{"compound": "zinc-blende CdTe", "space_group": "F-43m", "system": "temperature: 300, bands: hse06, carriers: electrons, doping: 19", "method": "AMSET (r2SCAN's bands fitted to HSE06's, with spin-orbit coupling)", "electron mobility at 300 K (AMSET) [cm²/Vs]": 625, "electron mobility μe at 300 K along the second-highest-mobility axis (AMSET) [cm²/Vs]": 625, "relative contribution of polar optical phonons to electron scattering in the pure crystal at 300 K [%]": 98, "electron POP scattering rate at 300 K (undoped crystal) [per ps]": 27.2, "AMSET-calculated mobility at 300 K for an electron concentration of 10¹⁹ cm⁻³ [cm²/Vs]": 600, "electron conductivity σn at 300 K (10¹⁹ electrons/cm³, AMSET) [S/cm]": 961, "lab value": "electron mobility = 1000 cm²/(V s) (zincblende, 300 K)"}
{"compound": "S1 Se1 Zr1", "space_group": "P3m1", "system": "temperature: 300, bands: hse06, carriers: electrons, doping: 19", "method": "AMSET (r2SCAN's bands fitted to HSE06's, with spin-orbit coupling)", "electron mobility at 300 K (AMSET) [cm²/Vs]": 35, "electron mobility μe at 300 K along the second-highest-mobility axis (AMSET) [cm²/Vs]": 45, "relative contribution of polar optical phonons to electron scattering in the pure crystal at 300 K [%]": 94, "electron POP scattering rate at 300 K (undoped crystal) [per ps]": 79.3, "AMSET-calculated mobility at 300 K for an electron concentration of 10¹⁹ cm⁻³ [cm²/Vs]": 48, "electron conductivity σn at 300 K (10¹⁹ electrons/cm³, AMSET) [S/cm]": 76}
{"compound": "ordered Cd0.8Zn0.2Te", "space_group": "I-4", "system": "temperature: 300, bands: hse06, carriers: electrons, doping: 19", "method": "AMSET (r2SCAN's bands fitted to HSE06's, with spin-orbit coupling)", "electron mobility at 300 K (AMSET) [cm²/Vs]": 609, "electron mobility μe at 300 K along the second-highest-mobility axis (AMSET) [cm²/Vs]": 607, "relative contribution of polar optical phonons to electron scattering in the pure crystal at 300 K [%]": 97, "electron POP scattering rate at 300 K (undoped crystal) [per ps]": 26.1, "AMSET-calculated mobility at 300 K for an electron concentration of 10¹⁹ cm⁻³ [cm²/Vs]": 581, "electron conductivity σn at 300 K (10¹⁹ electrons/cm³, AMSET) [S/cm]": 931, "lab value": "Cd0.8Zn0.2Te (alloy, F-43m): electron mobility = 1350 cm²/(V s) (single crystal, 298 K, drift mobility, undoped, high-pressure Bridgman, time of flight)"}
{"compound": "Bi2S3", "space_group": "P-3m1", "system": "temperature: 300, bands: hse06, carriers: electrons, doping: 19", "method": "AMSET (r2SCAN's bands fitted to HSE06's, with spin-orbit coupling)", "electron mobility at 300 K (AMSET) [cm²/Vs]": 86, "electron mobility μe at 300 K along the second-highest-mobility axis (AMSET) [cm²/Vs]": 126, "relative contribution of polar optical phonons to electron scattering in the pure crystal at 300 K [%]": 95, "electron POP scattering rate at 300 K (undoped crystal) [per ps]": 64.2, "electron conductivity σn at 300 K (10¹⁹ electrons/cm³, AMSET) [S/cm]": 194, "n-type Seebeck coefficient S (10¹⁹ cm⁻³, 300 K, AMSET) [μV/K]": -198, "lab value": "Bi2S3 (Pnma): electron mobility = 200 cm²/(V s) (300 K, quoted from Semiconductors Data Handbook)"}
{"compound": "Ga9As7S2Cl2", "space_group": "Imm2", "system": "temperature: 300, bands: hse06, carriers: electrons, doping: 19", "method": "AMSET (r2SCAN's bands fitted to HSE06's, with spin-orbit coupling)", "electron mobility at 300 K (AMSET) [cm²/Vs]": 603, "electron mobility μe at 300 K along the second-highest-mobility axis (AMSET) [cm²/Vs]": 626, "relative contribution of polar optical phonons to electron scattering in the pure crystal at 300 K [%]": 95, "electron POP scattering rate at 300 K (undoped crystal) [per ps]": 18.5, "AMSET-calculated mobility at 300 K for an electron concentration of 10¹⁹ cm⁻³ [cm²/Vs]": 412, "electron conductivity σn at 300 K (10¹⁹ electrons/cm³, AMSET) [S/cm]": 660}
{"compound": "zinc-blende cadmium sulfide", "space_group": "F-43m", "method": "AMSET (r2SCAN's bands fitted to HSE06's, with spin-orbit coupling)", "electron mobility at 300 K (AMSET) [cm²/Vs]": 263, "n-type PF_max at 300 K calculated with AMSET [μW/(cm K²)]": 4.8, "n-type Seebeck coefficient S (10¹⁹ cm⁻³, 300 K, AMSET) [μV/K]": -110, "electron conductivity σn at 300 K (10¹⁹ electrons/cm³, AMSET) [S/cm]": 403, "ZT at optimal n-type doping (T = 300 K, assumed κL)": 0.12, "electron mobility μe at 300 K along the second-highest-mobility axis (AMSET) [cm²/Vs]": 263, "lab value": "electron mobility = 20 cm²/(V s) (sphalerite)"}
{"compound": "Hg3AsS4Cl", "space_group": "P63mc", "system": "temperature: 300, bands: hse06, carriers: electrons, doping: 19", "method": "AMSET (r2SCAN's bands fitted to HSE06's, with spin-orbit coupling)", "electron mobility at 300 K (AMSET) [cm²/Vs]": 44, "electron mobility μe at 300 K along the second-highest-mobility axis (AMSET) [cm²/Vs]": 55, "relative contribution of polar optical phonons to electron scattering in the pure crystal at 300 K [%]": 98, "electron POP scattering rate at 300 K (undoped crystal) [per ps]": 115.3, "AMSET-calculated mobility at 300 K for an electron concentration of 10¹⁹ cm⁻³ [cm²/Vs]": 100, "electron conductivity σn at 300 K (10¹⁹ electrons/cm³, AMSET) [S/cm]": 160}
{"compound": "gold(I) chloride", "space_group": "I41/amd", "method": "AMSET in r2SCAN with spin-orbit coupling", "electron mobility at 300 K (AMSET) [cm²/Vs]": 559, "n-type PF_max at 300 K calculated with AMSET [μW/(cm K²)]": 8.2, "n-type Seebeck coefficient S (10¹⁹ cm⁻³, 300 K, AMSET) [μV/K]": -143}
{"compound": "Bi2 S2 Se1", "space_group": "R-3m", "system": "temperature: 300, bands: hse06, carriers: electrons, doping: 19", "method": "AMSET (r2SCAN's bands fitted to HSE06's, with spin-orbit coupling)", "electron mobility at 300 K (AMSET) [cm²/Vs]": 142, "electron mobility μe at 300 K along the second-highest-mobility axis (AMSET) [cm²/Vs]": 201, "relative contribution of polar optical phonons to electron scattering in the pure crystal at 300 K [%]": 97, "electron POP scattering rate at 300 K (undoped crystal) [per ps]": 56.7, "electron conductivity σn at 300 K (10¹⁹ electrons/cm³, AMSET) [S/cm]": 371, "n-type Seebeck coefficient S (10¹⁹ cm⁻³, 300 K, AMSET) [μV/K]": -138, "lab value": "Bi2 S2 Se1 (Pnma): electron mobility = 21.1 cm²/(V s) (polycrystal, 99% dense, 6e+18 carriers per cm³, 295 K, Hall mobility, van der Pauw Hall effect)"}
{"compound": "K1 O2 Sc1", "space_group": "P63/mmc", "system": "temperature: 300, carriers: electrons, doping: 19", "method": "AMSET in r2SCAN", "electron mobility at 300 K (AMSET) [cm²/Vs]": 33, "n-type Seebeck coefficient S (10¹⁹ cm⁻³, 300 K, AMSET) [μV/K]": -331}
{"compound": "Ge1 Mg1 O6 Te1", "space_group": "P312", "system": "temperature: 300, carriers: electrons, doping: 19", "method": "AMSET in r2SCAN with spin-orbit coupling", "electron mobility at 300 K (AMSET) [cm²/Vs]": 124, "n-type Seebeck coefficient S (10¹⁹ cm⁻³, 300 K, AMSET) [μV/K]": -152, "n-type PF_max at 300 K calculated with AMSET [μW/(cm K²)]": 3.4}